Simulation summary

| Formula | Space group | Method | Result | experiment |
|---|---|---|---|---|
| ScAlSe3 | Cmc21 | rev-vdW-DF2 | calculated Eg (direct) 1.42 eV | - |
| RbNa3TiS4 | P-43m, #215 | HSE | calculated Eg (direct) 3.99 eV; density 1.86 g/cc; signed distance to the hull of all other phases (positive above) 13 meV/atom | - |
| germanium dihydride | Cmcm, #63 | HSE | calculated Eg (direct) 3.27 eV | - |
| λ-tantalum(V) oxide | Pbam, #55 | HSE | calculated Eg (direct) 3.76 eV | Ta2O5 (Amm2): band gap = 4.0 eV (powder, diffuse reflectance) |
| TlCuMgTe2 | I-4m2, #119 | HSE | calculated Eg (direct) 2.17 eV | - |
| lithium magnesium nitride | P4/nmm, #129 | HSE | calculated Eg (direct) 3.52 eV | LiMgN (alloy, Fm-3m): band gap = 3.2 eV (photoacoustic spectroscopy) |
| NaGeI3 | P1 | HSE | calculated Eg (direct) 2.78 eV | - |
| 12R-lead diiodide | R-3m, #166 | HSE06+D3 | calculated Eg (direct) 2.82 eV; density 6.32 g/cc; signed distance to the hull of all other phases (positive above) -671 meV/atom | PbI2 (P-3m1): band gap = 2.55 eV; PbI2 (hexagonal, P-3m1): density = 6160 kg/m³ (298 K) |
| Rb2ZrBr2Cl4 | I4/m | HSE | calculated Eg (direct) 4.35 eV | Rb2ZrBr2Cl4 (alloy, Fm-3m): optical gap = 3.78 eV (optical band gap) |
| K3TlAl4Te8 | Cc, #9 | HSE | calculated Eg (direct) 2.62 eV | - |
| barium dibromide | Pca21, #29 | r²SCAN | calculated Eg (direct) 5.28 eV | - |
| Li3NbS4 | P-43m, #215 | HSE | calculated Eg (direct) 4.06 eV | - |
| TiSi2O6 | P43212, #96 | HSE | calculated Eg (direct) 6.36 eV | - |
| Pb2OSe | P21/m | HSE | calculated Eg (direct) 1.90 eV | - |
| cubic cesium hexabromohafnate | - | r²SCAN | calculated Eg (direct) 3.70 eV | - |
| 2H-copper scandium oxide | P63/mmc, #194 | HSE | calculated Eg (direct) 3.77 eV; density 4.56 g/cc; signed distance to the hull of all other phases (positive above) -14 meV/atom | CuScO2 (3-layer polytype, R-3m): optical gap = 3.88 eV (powder, UV-vis absorption spectra) |
| marcasite FeTe2 | Pnnm | r²SCAN | calculated Eg (direct) 0.90 eV | - |
| SrTeS2 | P-421m, #113 | HSE | calculated Eg (direct) 2.11 eV | - |
| MgInCl3 | Pm-3m, #221 | HSE | calculated Eg (direct) 4.35 eV | - |
| Cu2GaBSe4 | I-4, #82 | HSE | calculated Eg (direct) 2.12 eV; density 5.57 g/cc | - |
| NaCuSe | P4/nmm, #129 | r²SCAN | calculated Eg (direct) 0.57 eV | - |
| LiPbGaF6 | P-31c | r²SCAN | calculated Eg (direct) 5.71 eV | - |
| CsZnSb | P63/mmc, #194 | HSE | calculated Eg (direct) 1.14 eV | - |
| CdZn3Ti2O8 | C2, #5 | HSE | calculated Eg (direct) 3.87 eV | - |
| RbIn4BrCl4 | P4, #75 | HSE | calculated Eg (direct) 2.49 eV | - |
| LiTiTe2 | P-3m1, #164 | HSE | calculated Eg (direct) 0.80 eV | - |
| Cu2InGaO4 | R-3m, #166 | r²SCAN | calculated Eg (direct) 1.50 eV | - |
| CeTh2O4Se2 | I4/mmm, #139 | HSE | calculated Eg (direct) 0.87 eV | - |
| NaH | P63/mmc | r²SCAN | calculated Eg (direct) 4.42 eV | - |
| Cs4MnZr2Cl12 | P3m1 | r2SCAN+rVV10 | calculated Eg (direct) 0.91 eV | - |
| Rb2GeCl6 | Fm-3m | r2SCAN+rVV10 | calculated Eg (direct) 2.33 eV | - |
| TlAu(CN)4 | C2/m, #12 | HSE | calculated Eg (direct) 5.26 eV | - |